DFT results

Calculations on PbCl2-type tin(II) chloride with PET-OMat (a learned potential that was trained on PBE), at its own relaxed structure and not DFT's yield a mean atomic volume of 30.8 Å^3/atom. When it is measured, the volume is 26.49 Å³/atom (diffraction). Calculations on tetragonal RbPb2Br5 (I4/mcm) with revPBE yield a mean atomic volume of 39.2 Å^3/atom. Measurements on RbPb2Br5 (I4/mcm) find a volume of 32.05 Å³/atom (diffraction). With r2SCAN meta-GGA, we obtain for cubic Sr (strontium) (Fm-3m) a mean atomic volume of 57.2 Å^3/atom. In the lab, Sr (Fm-3m) shows a volume of 56.32 Å³/atom (diffraction). With DFT (PBEsol), we obtain for beta-cadmium tellurite a mean atomic volume of 14.7 Å^3/atom. Experimentally, it has a volume of 14.95 Å³/atom (293 K, diffraction). Calculations on claudetite I (arsenic(III) oxide) with MS2 yield a mean atomic volume of 16.7 Å^3/atom. As measured, it has a volume of 15.74 Å³/atom (diffraction). With PBE0, we obtain for orthorhombic RbTiO(AsO4) (rubidium titanyl arsenate) (Pna21) a mean atomic volume of 15.0 Å^3/atom. Measurements on RbTiO(AsO4) (Pna21) find a volume of 14.90 Å³/atom (295 K, diffraction). With PET-OMATPES (a learned potential that was trained on r2SCAN), at its own relaxed structure and not DFT's, we obtain for cubic lanthanum dihydride a mean atomic volume of 15.2 Å^3/atom. When it is measured, the volume is 15.09 Å³/atom (diffraction). Calculations on monoclinic NaVSi2O6 (C2/c) with MS2 yield a mean atomic volume of 10.7 Å^3/atom. In the lab, it shows a volume of 10.67 Å³/atom (diffraction). With optB86b-vdW, we obtain for β-GeS2 (P21/c) a mean atomic volume of 25.7 Å^3/atom. In experiments on it, the volume is 25.78 Å³/atom (diffraction). Calculations on trigonal MnBr2 (manganese bromide) (P-3m1) with PET-OMATPES (a learned potential that was trained on r2SCAN), at its own relaxed structure and not DFT's yield a mean atomic volume of 28.0 Å^3/atom. Calculations on orthorhombic CsSmCdSe3 (Cmcm) with DFT (PBE) yield a mean atomic volume of 33.8 Å^3/atom. As measured, it has a volume of 31.66 Å³/atom (153 K, diffraction). Calculations on MnPd (Pm-3m) with DFT (PBEsol) yield a mean atomic volume of 13.8 Å^3/atom. As measured, it has a volume of 15.63 Å³/atom (diffraction). With DFT (PBEsol), we obtain for hexagonal Zr5Sn3 (P63/mcm) a mean atomic volume of 22.1 Å^3/atom. Calculations on A15 Nb3Sn (Pm-3n) with r2SCAN+D4 yield a mean atomic volume of 18.5 Å^3/atom. As measured, it has a volume of 18.33 Å³/atom (diffraction). With PBE0, we obtain for CuCrO2 (R-3m) a mean atomic volume of 10.9 Å^3/atom. Experiment gives it a volume of 10.91 Å³/atom (diffraction). With HSEsol, we obtain for ZrCl4 (P2/c) a mean atomic volume of 30.8 Å^3/atom. Experiment gives it a volume of 27.82 Å³/atom (diffraction). With PBEsol, at 300 K with vibrations, on the crystal relaxed again in that, we obtain for NaCl-type ytterbium monoselenide a mean atomic volume of 23.8 Å^3/atom. When YbSe (Fm-3m) is measured, the volume is 22.67 Å³/atom (diffraction). Calculations on gamma'-molybdenum monocarbide (P63/mmc) with vdW-DF2 yield a mean atomic volume of 11.2 Å^3/atom. With MACE-MPA-0 (a learned potential that was trained on PBE), at its own relaxed structure and not DFT's, we obtain for cubic YRh2 (Fd-3m) a mean atomic volume of 18.2 Å^3/atom. In experiments on YRh2 (Fd-3m), the volume is 17.49 Å³/atom (diffraction). Calculations on C11b molybdenum disilicide with HSE06 hybrid DFT yield a mean atomic volume of 13.2 Å^3/atom. In experiments on it, the volume is 13.42 Å³/atom (diffraction). Calculations on cubic Eu3S4 (europium(II,III) sulfide) (I-43d) with r2SCAN meta-GGA yield a mean atomic volume of 22.6 Å^3/atom. Measurements on Eu3S4 (I-43d) find a volume of 20.52 Å³/atom (diffraction). Calculations on Cs5P5Se12 (P-4) with rVV10 yield a mean atomic volume of 33.2 Å^3/atom. Experimentally, it has a volume of 33.46 Å³/atom (292 K, diffraction). Calculations on Heusler Ni2TiGa (Fm-3m) with B3LYP yield a mean atomic volume of 12.9 Å^3/atom. As measured, it has a volume of 12.71 Å³/atom (diffraction). With PBE0, we obtain for orthorhombic CeRhAs (Pnma) a mean atomic volume of 21.3 Å^3/atom. As measured, it has a volume of 19.92 Å³/atom (diffraction). Calculations on triclinic AgBiP2S6 (P-1) with rev-vdW-DF2 yield a mean atomic volume of 22.0 Å^3/atom. Measurements on it find a volume of 21.67 Å³/atom (293 K, diffraction). With r2SCAN0, we obtain for α-cerium dicarbide a mean atomic volume of 16.3 Å^3/atom. In the lab, it shows a volume of 16.21 Å³/atom (diffraction). With PET-OMat (a learned potential that was trained on PBE), at its own relaxed structure and not DFT's, we obtain for FeB-type manganese monoboride a mean atomic volume of 8.4 Å^3/atom. Measurements on it find a volume of 8.59 Å³/atom (300 K, diffraction). With PBE0, we obtain for orthorhombic Dy2S3 (dysprosium(III) sulfide) (Pnma) a mean atomic volume of 21.4 Å^3/atom. Measurements on it find a volume of 21.38 Å³/atom (diffraction). With vdW-DF-cx, we obtain for triclinic Na2Be4(B2O5)(BO3)2 (P1) a mean atomic volume of 9.7 Å^3/atom. Calculations on monoclinic NiPS3 (nickel thiophosphate) (C2/m) with RPBE (remark: it relaxed far from the starting structure) yield a mean atomic volume of 24.8 Å^3/atom. Calculations on cubic MgO (magnesia) (Fm-3m) with r2SCANh yield a mean atomic volume of 9.2 Å^3/atom. When it is measured, the volume is 9.34 Å³/atom (diffraction). With HSEsol, we obtain for hexagonal chromium monohydride a mean atomic volume of 8.4 Å^3/atom.